Simulation summary

Q: What does r2SCAN give for cubic Ca4TeS3 [Pm-3m]?
A: The K0 is 53 GPa.

Q: What does an estimate of Ce³⁺'s light (r²SCAN+U ΔSCF and a learned potential's force constants, scaled to measurement) give for Ca5ZnO6 [C2/m]?
A: The estimated Eem (Ce³⁺, 5d→4f) is 2.23 eV.

Q: What does HSEsol give for tetragonal Ag16In7GaAl8Se32 [I-4]?
A: The calculated Eg is 1.56 eV.

Q: What does r²SCAN+U give for the (100) face of mullite-type Bi2Fe4O9?
A: The H adsorption energy at an anion site is -1.09 eV.

Q: What does G0W0 with spin-orbit coupling give for Bi2W3O10(TeO3)2 [C2/c]?
A: The calculated Eg is 4.39 eV.

Task: estimate the r2SCAN result for tetragonal NdPt2AlSi [P4/nmm] (remark: 4f moments left out).
Answer: magnetization M 0.00 μB/atom

Q: What does derived from HSE06, and from a hydrogen-like model (on r²SCAN+rVV10's band mass), and from the study of a defect (r²SCAN+rVV10, against HSE06's band edges) give for a bismuth-on-lead substitution in orthorhombic PbS (lead(II) sulfide) [Pnma]?
A: The formation energy of the donor in its ionized state for EF at the bottom of the conduction band is 0.80 eV.

Task: estimate the a hydrogen-like model (on r²SCAN's band mass) result for sodium in an interstitial position in orthorhombic Ca5Ga6O14 [Cmc2_1] (remark: a hydrogen-like estimate).
Answer: donor level below the CBM 0.05 eV and deepest defect level measured from the nearest band edge 0.05 eV

Q: What does HSE06 give for monoclinic Bi8In3Nb4AsO28 [P2/m]?
A: The magnetization M is 0.00 μB/atom.

Task: estimate the HSE06 result for cubic Mg3InN [Pm-3m].
Answer: calculated density 4.03 g/cm^3 and ΔE vs. competing phases 125 meV per atom

Task: estimate the r²SCAN+rVV10 result for monoclinic Bi2MnSe4 (manganese bismuth selenide) [C2/m].
Answer: conduction-band density of states effective mass 0.56 m0, m*_DOS,h 0.76 m0, minimum energy separation to the next conduction band for states near the CBM 0.09 eV, minimum directional electron effective mass 0.17 m0, m*e along the heaviest axis 0.93 m0 and abs(Ec↑ − Ec↓) 0.00 eV

Q: What does r2SCAN give for the (201) face of orthorhombic Sc4Se3S [Cmmm]?
A: The surface formation energy is 0.54 J/m^2.